Calculated properties

When Li4SnSiS6 [P1] (+1.5% uniaxial strain along [100]) is calculated with hybrid DFT (HSE06), the theoretical smallest direct gap is 3.620 eV, the median energy of the optical transitions is 7.943 eV, the energy relative to the unstrained cell is 0.693 meV/atom and the uniaxial stress, positive in tension is 0.760 GPa.
When In2O3 [Cmc21] (-1.5% biaxial strain in the (001) plane) is calculated with HSEsol, the theoretical smallest direct gap is 2.694 eV. Experimentally, unstrained In2O3 (cubic, Ia-3) has a band gap of 2.8 eV.
When CsRbCu2H4 [F-43m] is calculated with DFT (PBEsol), the theoretical smallest direct gap is 2.014 eV.
We ran M06-SX on cadmium germanium diphosphide chalcopyrite (+3% biaxial strain in the (001) plane) and found that its theoretical smallest direct gap is 1.550 eV. In the lab, unstrained CdGeP2 (I-42d) shows a band gap of 1.8 eV (0 K).
When Al3In3Se2S4 [P1] is calculated with evGW0@r2SCAN, the theoretical smallest direct gap is 0.955 eV.
We ran HSE06@PBE on Zn4S2SeTe [P3m1] (-2% uniaxial strain along [0001]) and found that its theoretical smallest direct gap is 1.241 eV.
We ran HSE06+D3 on C2N2 (oxalonitrile) [Pbca] (+1% biaxial strain in the (001) plane) and found that its theoretical smallest direct gap is 6.264 eV.
We ran DFT (PBEsol) on anti-CdCl2-type Cs2O [R-3m] (+3% biaxial strain in the (0001) plane) and found that its theoretical smallest direct gap is 1.456 eV. Experiment gives unstrained Cs2O (R-3m) a smallest direct gap of 2.2 eV (powder, 4.2 K, optical absorption).
When B1 burnt lime is calculated with PBE0, the theoretical smallest direct gap is 6.474 eV. Measurements on it find a smallest direct gap of 6.88 eV (NaCl structure, 2 K, at X).
We ran DFT (r2SCAN) on Al6N5As [R3] and found that its theoretical smallest direct gap is 2.747 eV.
When SnS2O8 [C2/m] is calculated with GW (G0W0@HSE06), the theoretical smallest direct gap is 6.582 eV.
We ran DD-RSH-CAM on Rb2PdH6 [Fm-3m] and found that its theoretical smallest direct gap is 6.321 eV.
When KAlSiO4 [I-4] (-0.5% biaxial strain in the (001) plane) is calculated with hybrid DFT (HSE06), the theoretical smallest direct gap is 6.434 eV, the median energy of the optical transitions is 15.31 eV, the energy relative to the unstrained cell is 0.345 meV/atom and the mean in-plane stress, positive in tension is -0.506 GPa.
When SbS2 [C2/m] (started as C2) is calculated with B1WC, the theoretical smallest direct gap is 2.127 eV.
We ran DD-PBE0 on alpha-nitrogen (N) (at 2 GPa) and found that its theoretical smallest direct gap is 13.57 eV. In the lab, N2 (Pa-3) shows an optical gap of 8.5 eV (film, 6 K, VUV absorption).
When Au3Cu3P2S8 [P1] is calculated with hybrid DFT (HSE06), the theoretical smallest direct gap is 2.693 eV.
When WMoS2Se2 [P-6m2] is calculated with GFN1-xTB (tight binding) (remark: doubtful: it relaxed to a cell whose proportions differ from the given one's by over 8%), the theoretical smallest direct gap is 0.529 eV. Experimentally, WMoS2Se2 (alloy, P63/mmc) has an optical gap of 1.74 eV (nanostructure, UV-Vis absorbance).
When CH4N2S [P4/nmm] is calculated with r2SCAN+D3(BJ), the theoretical smallest direct gap is 4.449 eV.
When Sc2GeO5 [C2/c] (-1% uniaxial strain along [010]) is calculated with hybrid DFT (HSE06), the theoretical smallest direct gap is 6.231 eV.
We ran GW (G0W0@r2SCAN) on a 2D slab of Sn2SeTe (+1% biaxial strain in its plane) and found that its theoretical smallest direct gap is 1.802 eV.
We ran DFT (PBEsol) on SrCu2SiSe4 [I222] (remark: doubtful: the gap is so narrow that the bands may be crossed or inverted) and found that its theoretical smallest direct gap is 0.097 eV.
When CdPb4Se5 [I4/mmm] (+2% biaxial strain in the (110) plane, other dimensions held) is calculated with hybrid DFT (HSE06), the theoretical smallest direct gap is 1.211 eV, the hole mass (harmonic mean over directions) is 0.222 m_e, the energy relative to the unstrained cell is 7.325 meV/atom and the mean in-plane stress, positive in tension is 1.859 GPa.
When Rb2TeBr2Cl2I2 [C2/m] (-3% uniaxial strain along [010]) is calculated with evGW0@r2SCAN, the theoretical smallest direct gap is 3.856 eV.
We ran r2SCANh on In4Ga2P5As [P3m1] (+4.5% uniaxial strain along [1-100]) and found that its theoretical smallest direct gap is 0.737 eV.